DFT results

r2SCAN meta-GGA run on LuRh3B2 (P6/mmm) finished: cell volume per atom = 12.9 Å^3/atom
the study of a defect (r2SCAN, against HSE06's band edges) run on Ti3GeO8 (C222), Mo on Ti's site finished: mid-gap defect formation energy in the most favourable chemical-potential limit = -1.03 eV
G0W0 with spin-orbit coupling run on Ge5TeSe4 (C2/m) finished: theoretical electronic band gap = 0.14 eV
rev-vdW-DF2 run on merenskyite (palladium ditelluride) finished: magnetic moment = 0.00 Bohr magnetons per atom
r2SCAN meta-GGA run on CoNi (R-3m) finished: maximum local magnetic moment = 1.96 μ_B, Js = 1.39 T, unsigned degree of spin polarisation at EF = 73 %, E(lowest non-FM order) − E(FM) = 95 meV per magnetic atom; vs measured: CoNi (Fm-3m): ordered moment = 1.8 μB (for Co, neutron diffraction), saturation moment per atom = 1.2 μB (extrapolated to 0 K and infinite field, magnetic induction)
r2SCAN+rVV10 run on gallium(III) iodate (P63), (10-10) slab finished: γ_surf = 0.57 J/m²
r2SCAN+rVV10 run on Rb2CuTaS4 (Fddd), (012) slab finished: γ_surf = 0.30 J/m²
r2SCAN+rVV10 run on Bi3TeSe3 (P21/m) finished: density = 7.29 g/cm3, decomposition energy (negative if stable) = 116 meV/atom, energy of cohesion = 2.87 eV per atom, Fermi-level density of states = 0.36 per eV per atom
HSE06 hybrid DFT run on silver lead diphosphate (P-1), neutral oxygen vacancy finished: vacancy-induced Δμ_tot = 0.00 μ_B
r2SCAN+rVV10 run on Sc5TlGa2 (I4/mcm) finished: density = 5.47 g/cm3, decomposition energy (negative if stable) = -1 meV/atom, energy of cohesion = 4.24 eV per atom, Fermi-level density of states = 0.54 per eV per atom
r2SCAN meta-GGA run on perovskite GdVO3, (121) slab finished: γ_surf = 1.42 J/m²
r2SCAN meta-GGA run on ThRh3As2 (C2/m), (10-1) slab finished: E_vac − EF = 4.41 eV
r2SCAN+rVV10 run on In2SeS5 (P1), (-111) surface (remark: perhaps lowered by a distortion) finished: γ_surf = 0.36 J/m²
r2SCAN meta-GGA run on Pd9GaSn2 (I4mm) finished: cell volume per atom = 15.6 Å^3/atom
r2SCAN meta-GGA run on NaTa3O8 (P21/c) finished: shear modulus μ = 66 GPa, Young's modulus = 168 GPa
HSE06 hybrid DFT run on BaSc2F8 (C2/m) finished: theoretical electronic band gap = 8.04 eV
r2SCAN meta-GGA run on Fe5Ge (P-3m1) finished: enthalpy of formation = -0.05 eV per atom
HSE06 hybrid DFT run on SrThP2 (P63/mmc) finished: theoretical electronic band gap = 0.86 eV
r2SCAN meta-GGA run on Gd11Al20SbO48 (F222) (remark: the magnetic order is undecided) finished: magnetic moment = 0.09 Bohr magnetons per atom
r2SCAN meta-GGA run on La6HfO12 (R-3) finished: cell volume per atom = 16.3 Å^3/atom
r2SCAN+rVV10 run on Cs2HgF (C2/m), neutral F vacancy, F-rich finished: formation energy = 5.92 eV
r2SCAN, quasi-harmonic to first order run on ScNiZn (Cmcm) finished: r2SCAN-calculated average linear thermal expansivity at room temperature = 12.2 10⁻⁶/K, average linear thermal expansion coefficient from 300 to 1000 K calculated with r2SCAN = 12.8 10⁻⁶/K, thermodynamic Gruneisen parameter γth at room temperature from the r2SCAN meta-GGA = 1.58, isochoric temperature derivative of pressure at room temperature from r2SCAN = 4.09 MPa/K
r2SCAN+rVV10 run on Ag3BiSe3 (P-31m), (21-30) slab finished: γ_surf = 0.37 J/m²
HSE06 hybrid DFT run on barium copper tin sulfide (P3121) finished: theoretical smallest direct band-gap energy Eg,dir = 1.65 eV, theoretical band gap in the presence of spin-orbit coupling = 1.63 eV; vs measured: band gap = 1.96 eV (powder, 295 K, diffuse reflectance), band gap = 1.88 eV (UV-vis diffuse reflectance)